{"formula": "Li2ZnGeS4", "sg": "I-42m", "experiment": "Li2ZnGeS4 (Pc): volume 19.84 Å³/atom (296 K, diffraction)", "xc": "r2SCAN+SOC", "volume [Å³/atom]": 19.7}
{"formula": "TaGe2", "sg": "P6222", "case": "at 15 GPa", "experiment": "TaGe2 (P6222) at ambient pressure: volume 15.79 Å³/atom (diffraction)", "xc": "PET-OMAD-S (machine-learned potential)", "volume [Å³/atom]": 14.6}
{"formula": "Ag3Sb", "sg": "Pmmn", "experiment": "volume 19.03 Å³/atom (diffraction)", "xc": "DFT (PBEsol)", "volume [Å³/atom]": 18.6}
{"formula": "Ag2Ir5", "sg": "I4/mmm", "xc": "DFT (PBEsol)", "volume [Å³/atom]": 14.7}
{"formula": "CaYAg2Ga4", "sg": "Amm2", "xc": "DFT (PBEsol)", "volume [Å³/atom]": 19.0}
{"formula": "Hf2CrN3", "sg": "Immm", "case": "(001)-plane biaxial strain: -1.5%", "xc": "hybrid DFT (HSE06)", "volume [Å³/atom]": 10.7}
{"formula": "Ta5Fe", "sg": "Cmmm", "xc": "DFT (PBEsol)", "volume [Å³/atom]": 16.3}
{"formula": "ScGaN2", "sg": "P2/m", "case": "+2.4% biaxial strain in the (100) plane", "xc": "hybrid DFT (HSE06)", "volume [Å³/atom]": 10.7}
{"formula": "Cd3ZnTe3S", "sg": "Pmm2", "case": "[001] axis strained uniaxially by -2%", "xc": "Stillinger-Weber (force field)", "volume [Å³/atom]": 29.8}
{"formula": "Ta2C (ditantalum carbide)", "sg": "P-31m", "experiment": "Ta2C (P-3m1): volume 13.77 Å³/atom (293 K, diffraction)", "xc": "DFT (r2SCAN)", "volume [Å³/atom]": 13.8}
{"formula": "BaGaAlSe4", "sg": "P4/nbm", "case": "(001)-plane biaxial strain: +1.5%", "xc": "optPBE-vdW", "volume [Å³/atom]": 30.6}
{"formula": "TiMn2", "sg": "I4/mmm", "experiment": "TiMn2 (P63/mmc): volume 13.27 Å³/atom (diffraction)", "xc": "DFT (r2SCAN)", "volume [Å³/atom]": 12.1}
{"formula": "FeGa2Al6", "sg": "P-62m", "xc": "AM05", "volume [Å³/atom]": 15.3}
{"formula": "D03 Fe3Ga", "case": "at 2 GPa", "experiment": "Fe3Ga (Pm-3m) at ambient pressure: volume 12.45 Å³/atom (diffraction)", "xc": "hybrid DFT (HSE06)", "volume [Å³/atom]": 12.7}
{"formula": "RbLiCd3O4", "sg": "Cm", "xc": "DFT (r2SCAN)", "volume [Å³/atom]": 15.5}
{"formula": "TiW2Ru5Al2", "sg": "P4/mmm", "xc": "DFT (PBEsol)", "volume [Å³/atom]": 13.9}
{"formula": "TiSi4TaC6", "sg": "P3m1", "case": "(10-10)-plane biaxial strain: +2.4%", "xc": "DFT (r2SCAN)", "volume [Å³/atom]": 11.9}
{"formula": "MgZnIn", "sg": "P-62m", "xc": "DFT-LDA", "volume [Å³/atom]": 18.9}
{"formula": "ordered Cd0.75Zn0.25Se", "sg": "Cm", "xc": "hybrid DFT (HSE06)", "volume [Å³/atom]": 27.5}
{"formula": "HfTa2O4", "sg": "I4_1/amd", "xc": "DFT (PBEsol)", "volume [Å³/atom]": 10.9}
{"formula": "Pb2MgSnSe4", "sg": "P2/m", "case": "[010] axis strained uniaxially by +2.25%", "xc": "DFT (r2SCAN)", "volume [Å³/atom]": 27.0}
{"formula": "AlB2", "sg": "P6/mmm", "xc": "mBEEF", "volume [Å³/atom]": 8.5}
{"formula": "ZrZn2", "sg": "P6_3/mmc", "experiment": "ZrZn2 (Fd-3m): volume 16.86 Å³/atom (diffraction)", "xc": "r2SCAN+SOC", "volume [Å³/atom]": 16.8}
{"formula": "CsNaLiTaS4", "sg": "I-4", "xc": "PET-MAD-S 1.6 (machine-learned potential)", "volume [Å³/atom]": 27.8}